We ran HSE06 hybrid DFT on La$_{4}$Ti$_{3}$O$_{12}$ in R-3, no. 148 and found that its theoretical band gap is 4.57 eV. Experiment gives it a band gap of 3.9 eV (powder, diffuse reflectance).
We ran r²SCAN+rVV10 on ordered Hg$_{0.25}$Cd$_{0.75}$Te in I-42m, no. 121 and found that its energy of formation is -0.42 eV per atom.